Calculated properties

crystal  symmetry  system  measured  functional  remark  result
hexagonal gallium monophosphide  P63/mmc, #194  -  -  PBEsol  -  D(E) averaged from about 0.2 eV below to about 0.2 eV above E_F 0.363 states/eV per atom; relative total energy (R-3m phase taken as zero) 258.6 meV atom⁻¹
Cd2PH  P-6m2  at 6 GPa  -  PBEsol  -  D(E) averaged from about 0.2 eV below to about 0.2 eV above E_F 0.088 states/eV per atom
isoferroplatinum (Pt3Fe)  -  -  ordered moment 3.3 μB (for Fe, neutron diffraction)  PBE  not the ground state  D(E) averaged from about 0.2 eV below to about 0.2 eV above E_F 1.087 states/eV per atom; Fermi-surface average of v_F 3.069 10⁵ m/s; spin polarisation near the Fermi level -38.87 %; maximum spin magnetic moment on a single atom 3.170 μ_B; G_VRH 87.88 GPa; Young's modulus (Voigt–Reuss–Hill average) 234.0 GPa
monoclinic ZrTiNb2N4  C2/m, #12  -1% uniaxial strain along [100]  -  AM05  -  D(E) averaged from about 0.2 eV below to about 0.2 eV above E_F 0.324 states/eV per atom
orthorhombic RuNbO4  Cmmm, #65  -  -  LDA  -  D(E) averaged from about 0.2 eV below to about 0.2 eV above E_F 0.666 states/eV per atom; spin polarisation near the Fermi level -37.37 %; maximum spin magnetic moment on a single atom 0.598 μ_B
orthorhombic W2RhCo5  Amm2, #38  +3% biaxial strain in the (100) plane, other dimensions held  -  PBEsol  -  D(E) averaged from about 0.2 eV below to about 0.2 eV above E_F 0.668 states/eV per atom; spin polarisation near the Fermi level -25.27 %; maximum spin magnetic moment on a single atom 0.503 μ_B; ⟨σ_∥⟩ (tension positive) 18.12 GPa
orthorhombic RuPd2Ni3Si3  Amm2, #38  +3% biaxial strain in the (001) plane  -  revPBE  -  D(E) averaged from about 0.2 eV below to about 0.2 eV above E_F 0.567 states/eV per atom; energy difference ΔE with respect to the unstrained lattice 17.18 meV atom⁻¹; ⟨σ_∥⟩ (tension positive) 6.569 GPa
IrO2  P42/mnm  +2% uniaxial strain along [001], other dimensions held  -  WC  -  D(E) averaged from about 0.2 eV below to about 0.2 eV above E_F 0.492 states/eV per atom
orthorhombic ZrTaNbN3  Imm2, #44  +2.4% biaxial strain in the (001) plane, other dimensions held  -  LDA  -  D(E) averaged from about 0.2 eV below to about 0.2 eV above E_F 0.423 states/eV per atom; energy difference ΔE with respect to the unstrained lattice 27.33 meV atom⁻¹; ⟨σ_∥⟩ (tension positive) 16.23 GPa
trigonal MnCuTe2  P-3m1, #164  +4.5% shear strain between [11-20] and [0001]  -  LDA  -  D(E) averaged from about 0.2 eV below to about 0.2 eV above E_F 0.668 states/eV per atom; Fermi-surface average of v_F 3.850 10⁵ m/s; spin polarisation near the Fermi level -12.20 %; maximum spin magnetic moment on a single atom 3.674 μ_B
orthorhombic GeSiP2Cl2  Pmm2, #25  -  -  PBE+D3(BJ)  -  D(E) averaged from about 0.2 eV below to about 0.2 eV above E_F 0.379 states/eV per atom
Ta6CN2  P312  +2.4% uniaxial strain along [0001]  -  LDA  -  D(E) averaged from about 0.2 eV below to about 0.2 eV above E_F 0.297 states/eV per atom; energy difference ΔE with respect to the unstrained lattice 9.167 meV atom⁻¹; axial stress under uniaxial loading (tensile positive) 9.306 GPa
CoNiO2  P4/mmm  -  -  r2SCAN  not the ground state  D(E) averaged from about 0.2 eV below to about 0.2 eV above E_F 0.374 states/eV per atom; Fermi-surface average of v_F 1.932 10⁵ m/s; spin polarisation near the Fermi level -36.54 %; maximum spin magnetic moment on a single atom 2.549 μ_B
tetragonal potassium tetrafluoroargentate(II)  I4/mmm, #139  -0.75% biaxial strain in the (110) plane  -  vdW-DF-C09  -  D(E) averaged from about 0.2 eV below to about 0.2 eV above E_F 0.401 states/eV per atom; energy difference ΔE with respect to the unstrained lattice 0.386 meV atom⁻¹; ⟨σ_∥⟩ (tension positive) -0.413 GPa
tetragonal Ba2HfTe4  I4/mmm, #139  -  -  PBE  doubtful  D(E) averaged from about 0.2 eV below to about 0.2 eV above E_F 0.088 states/eV per atom
rhombohedral Ti3HfCP3  R3m, #160  -  -  PBE  -  D(E) averaged from about 0.2 eV below to about 0.2 eV above E_F 0.482 states/eV per atom
Co2NiSi6  I4/mmm  +1% uniaxial strain along [100]  -  PBE  -  D(E) averaged from about 0.2 eV below to about 0.2 eV above E_F 0.254 states/eV per atom; energy difference ΔE with respect to the unstrained lattice 0.926 meV atom⁻¹; axial stress under uniaxial loading (tensile positive) 2.077 GPa
Pd2CuSn  P-6m2  -  -  rSCAN  -  D(E) averaged from about 0.2 eV below to about 0.2 eV above E_F 0.380 states/eV per atom; Fermi-surface average of v_F 6.712 10⁵ m/s
hexagonal Nb4VN5  P-6m2, #187  +2% biaxial strain in the (0001) plane  -  PBE  -  D(E) averaged from about 0.2 eV below to about 0.2 eV above E_F 0.158 states/eV per atom
sudburyite (PdSb)  P63/mmc  -  -  PBE  -  D(E) averaged from about 0.2 eV below to about 0.2 eV above E_F 0.471 states/eV per atom; Fermi-surface average of v_F 7.967 10⁵ m/s
BaSrNbTiO6  P4mm  -1.2% biaxial strain in the (001) plane  -  revPBE  -  D(E) averaged from about 0.2 eV below to about 0.2 eV above E_F 0.192 states/eV per atom
orthorhombic MoFe  Cmme, #67  +1% uniaxial strain along [100]  -  PBEsol  -  D(E) averaged from about 0.2 eV below to about 0.2 eV above E_F 0.761 states/eV per atom; spin polarisation near the Fermi level -1.90 %; maximum spin magnetic moment on a single atom 2.213 μ_B; energy difference ΔE with respect to the unstrained lattice 0.864 meV atom⁻¹; axial stress under uniaxial loading (tensile positive) 2.191 GPa
tetragonal WReO6  P4/mmm, #123  +1.5% biaxial strain in the (110) plane  -  PBEsol  -  D(E) averaged from about 0.2 eV below to about 0.2 eV above E_F 0.176 states/eV per atom
orthorhombic SrCaZrVO6  Pmmm, #47  -  -  PBEsol  -  D(E) averaged from about 0.2 eV below to about 0.2 eV above E_F 0.256 states/eV per atom; spin polarisation near the Fermi level 93.01 %; maximum spin magnetic moment on a single atom 0.885 μ_B